Task: estimate the r2SCAN meta-GGA result for KTlCl4 (I41/a) (+3% biaxial strain in the (100) plane).
Answer: atomic volume 31.5 Å³ per atom
As measured, unstrained KTlCl4 (I41/a) has a volume of 30.33 Å³/atom (diffraction).

Task: estimate the r2SCAN meta-GGA result for La2CdPtO6 (R-3, no. 148) (-2.4% uniaxial strain along [1-100]).
Answer: calculated direct gap E_g,dir 2.037 eV

Task: estimate the DFT (PBEsol) result for MnFe2CoNi (Fmm2, no. 42) (+1% uniaxial strain along [010]).
Answer: longest Fe–neighbour distance in the first coordination sphere 2.419 Å and mean strain normal to the load axis -0.365 %

Task: estimate the r2SCAN meta-GGA result for U2Ta (P6/mmm, no. 191) (remark: without LO-TO splitting).
Answer: highest optical phonon frequency at Γ 151 cm^-1

Q: What does rMS-RPBEl give for HfPdMnGa (F-43m, no. 216)?
A: The heat of formation is -0.43 eV atom⁻¹.

Q: What does WC give for LuSeH (P-6m2, no. 187)?
A: The atomic volume is 15.0 Å³ per atom.

Task: estimate the DFT (PBEsol) result for Pb2SnSTe2 (I4/mmm, no. 139).
Answer: atomic volume 30.5 Å³ per atom

Task: estimate the r2SCAN meta-GGA result for Ga2Al4P3As3 (P3m1).
Answer: heat of formation -0.60 eV atom⁻¹

Q: What does HSE06 hybrid DFT give for ScInTe2 (P-3m1)?
A: The mean density of states in a window of roughly ±0.2 eV centred on E_F is 0.080 states/eV per atom.

Q: What does DFT (PBEsol) give for TlCu3Se2 (C2/m)?
A: The atomic volume is 18.8 Å³ per atom.

Task: estimate the rVV10 result for C14H12N2S4 (P-1, no. 2) (at 2 GPa).
Answer: atomic volume 10.1 Å³ per atom

Q: What does vdW-DF-cx give for CuSe (I4/m) (on the lattice of AuSe)?
A: The mean density of states in a window of roughly ±0.2 eV centred on E_F is 0.464 states/eV per atom.

Q: What does r2SCAN meta-GGA give for Zn7S5SeTe (R3m, no. 160)?
A: The atomic volume is 21.2 Å³ per atom.

Task: estimate the mTASK result for cotunnite HfO2 (Pnma) (-1.5% biaxial strain in the (001) plane).
Answer: reciprocal of the direction-averaged inverse hole effective mass 0.979 m_0

Task: estimate the DFT-LDA result for MnRhNiIn (Pmmm) (remark: without LO-TO splitting).
Answer: highest optical phonon frequency at Γ 255 cm^-1

Task: estimate the revTPSS result for Mo4SSe3Te4 (Cm, no. 8).
Answer: calculated electronic band gap 0.56 eV